Simulation summary

compound  symmetry  case  method  remark  result  experiment
In4P3As  Amm2  +3% shear strain between [100] and [001]  PET-OMat-S+D3(BJ) (machine-learned potential)  -  strain energy Es 3.022 meV atom⁻¹; τ 1.210 GPa  -
B2 LaMg  Pm-3m  -1% biaxial strain in the (110) plane  DFT-PBE  -  mean atomic volume 31 A^3/atom  unstrained LaMg (Pm-3m): volume = 31.29 Å³/atom (diffraction)
BiSbS3  -  sheet  DFT-PBE  -  electron affinity χ 5.3 eV  -
tetragonal ordered Si₀.₅Ge₀.₅  I4̄m2  uniaxial strain ε = +1% along [110]  GFN1-xTB (tight binding)  -  frequency of the lowest Γ-point optical mode (negative values denote imaginary frequencies) 72.74 cm⁻¹  -
tetragonal Pb₂CaTa₃O₉  P4/mmm  +1% biaxial strain parallel to (001)  DFT-PBEsol  -  mean atomic volume 13 A^3/atom  -
rhombohedral Ge₅Si₉  R3m  -  MACE-MPA-0 (machine-learned potential)  -  mean atomic volume 21 A^3/atom  -
trigonal ordered Hf₀.₂₅Zr₀.₇₅Se₂  P3̄m1  -  PBE+D3(BJ)  -  unit cell dimension a 7.469 Å; c 6.046 Å; ρ_calc 6.163 g/cm^3; average nearest-neighbor distance ⟨dNN⟩ 2.675 Å; smallest first-neighbour distance of hafnium 2.667 Å; distance from hafnium to the furthest atom in its first coordination sphere 2.667 Å  -
orthorhombic TiCrB₃  Cmcm  keeping the TiMoB₃ lattice  DFT-PBEsol  -  net spin moment 0.2 μB per atom  -
orthorhombic MnFeCo₂Ni₄  Pmm2  -  RPBE  -  electronic DOS in a window of about ±0.2 eV centered on the Fermi energy 0.846 states/eV per atom; DOS spin polarization near EF -42.05 %; maximum atom-resolved spin moment 3.217 Bohr magnetons  -
monoclinic Mn₂IrCo  C2/m  -  DFT-PBEsol  not the ground state  computed band-gap energy 0.0 eV  -
MoTe₂ (molybdenum ditelluride)  -  nanosheet  DFT-PBEsol  -  IP 4.9 eV  -
Mg2WB6  P6/mmm  -  DFT-PBEsol  -  mean atomic volume 9 A^3/atom  -